crystal & space group & system & functional & ΔHf [eV/atom] & observed \\
\hline
Li3AuO3 & P42/mnm & - & r2SCAN+rVV10 & -1.52 & - \\
Ga2Ni21B6 & Fm-3m, #225 & - & r2SCAN & -0.29 & - \\
MoVInO7 & R3, #146 & - & r2SCAN & -2.18 & - \\
La2MgMnO6 & I4/m & - & PBE & -2.85 & - \\
BaSiF6 & Fm-3m, #225 & - & PBE0 & -3.69 & BaSiF6 (R-3m): formation enthalpy = -2894 kJ/mol (298 K) \\
LiTi4O5 & I4/m & - & r2SCAN & -2.73 & - \\
V2MnS4 & C2/m, #12 & - & r2SCAN & -1.20 & - \\
MoCrF6 & R-3, #148 & - & PBE & -2.44 & - \\
FeCuCs2Cl6 & I4/mmm, #139 & - & r2SCAN & -1.53 & - \\
BaCdPb & P-6m2 & - & r2SCAN & -0.59 & - \\
YB3O6 & C2, #5 & NSP calculation & r2SCAN & -2.93 & - \\
O3-NaCoO2 & R-3m & - & PBE & -1.30 & - \\
In2Li3 & R-3m, #166 & - & r2SCAN & -0.38 & formation enthalpy = -130.5 kJ/mol (298 K, solution calorimetry in liquid tin) \\
UCuP2 & I4/mmm & - & r2SCAN & -0.80 & - \\
ThFe4Cu3O12 & Im-3, #204 & - & r2SCAN & -1.68 & - \\
Re4LaSb12 & Im-3, #204 & - & r2SCAN & -0.02 & - \\
TlAsF6 & R-3, #148 & - & r2SCAN & -2.34 & - \\
ZnTi5Sb3 & P6_3/mcm, #193 & - & PBE & -0.52 & - \\
BaThS5 & Pmmm & - & r2SCAN & -1.61 & - \\
LiCaRh4B4 & F222 & - & r2SCAN & -0.54 & - \\
Os4ZrYb & P-3m1, #164 & - & r2SCAN & -0.32 & - \\
K2MgC2O6 & R-3m, #166 & NSP calculation & r2SCAN & -2.06 & - \\
Ca5Li4C2 & I4/mmm, #139 & - & r2SCAN+rVV10 & 0.09 & - \\
Pb3O6S & P2_1/m, #11 & - & r2SCAN+rVV10 & -1.49 & formation enthalpy = -1373.1 kJ/mol (298 K) \\